DFT results

With PBEsol on HSE06 bands + spin-orbit coupling, we obtain for ordered Cd0.5Zn0.5S (space group P-4m2) ((001) biaxial strain, ε = +1.2%) a mean mobility of electrons over crystal directions at 300 K of 396.2 cm²/Vs, an electron mobility (strain-plane average, 300 K) of 399.8 cm²/Vs, a μn (300 K, normal to strain plane) of 389.1 cm²/Vs, a one-third of the trace of the hole mobility tensor at 300 K of 36.89 cm²/Vs, a 300 K average hole mobility in the plane of the applied strain of 38.01 cm²/Vs and a μh,⊥ (⊥ to strained plane, T = 300 K) of 34.64 cm²/Vs. Calculations on B1 Ga3 P4 (space group P-43m) with DFT (PBEsol) yield a theoretical E_gap of 1.1 eV. Experiment gives Li1 Mg1 N1 (alloy, Fm-3m) a band gap of 3.2 eV (photoacoustic spectroscopy). With B3LYP, we obtain for Li1 Mg1 N1 (space group F-43m) a theoretical E_gap of 4.2 eV. Experimentally, Ta2C (CdI2 type (C6), P-3m1) at ambient pressure has a = 3.1, c = 4.94 Å. Experimentally, Ta2C (P-3m1) at ambient pressure has a density of 15.1 g/cm³ (298 K). With DFT (PBEsol), we obtain for alpha-Ta2C (space group P-3m1) (pressurized to 3 GPa) a cell parameter a of 3.084 angstrom, a cell parameter along the c axis of 4.904 angstrom, a density of 15.37 g/cm^3, a mean NN distance of 2.171 angstrom, a shortest Ta nearest-neighbour distance of 2.171 angstrom and a longest center-to-vertex distance in the Ta coordination polyhedron of 2.171 angstrom. With GW (G0W0 from PBEsol), we obtain for Al2 As3 Ga1 (space group I-4m2) a theoretical E_gap of 1.9 eV. With DFT (PBE), we obtain for NbIrCo2 (space group P4/mmm) an E_form of -0.3 eV atom⁻¹. When AgBr (Fm-3m) at ambient pressure is measured, the highest zone-centre phonon is 85 cm⁻¹ (25 K, far-infrared reflection). Calculations on rock-salt AgBr (pressurized to 2 GPa) with DFT (PBEsol) (remark: without LO-TO splitting) yield a highest optical phonon frequency at Γ of 100 cm^-1. With PET-OMAD-S (machine-learned potential), we obtain for Pb1 Pt1 Se1 Te1 (space group R3m) a lowest ω_opt(Γ) (< 0 if imaginary) of 43.36 cm^-1. With PW91, we obtain for ordered Ga0.5Al0.5P (space group P-4m2) an E_form of -0.6 eV atom⁻¹. In experiments on N1 Ti1 (Fm-3m), the bulk modulus is 282 GPa (powder, radial X-ray diffraction in a diamond-anvil cell at 54.7 degrees). With DFT (PBE), we obtain for N1 Ti1 a bulk modulus K of 276 GPa. Experiment gives Ni1 Zr2 (I4/mcm) a volume of 18.32 Å³/atom (diffraction). Calculations on Ni1 Zr2 (space group I4/mcm) with PET-OMAD-S (machine-learned potential) yield a volume of 18 Å³/atom. Calculations on B2 RuGa (space group Pm-3m) with DFT-LDA yield a density of states within about 0.2 eV of the Fermi energy of 0.869 states/eV per atom, a mean Fermi velocity ⟨vF⟩ of 4.907 10⁵ m/s, a Drude plasma energy ħω_p averaged over directions of 7.681 eV and a ρ0λ averaged over transport directions of 5.609 10⁻¹⁶ Ω m².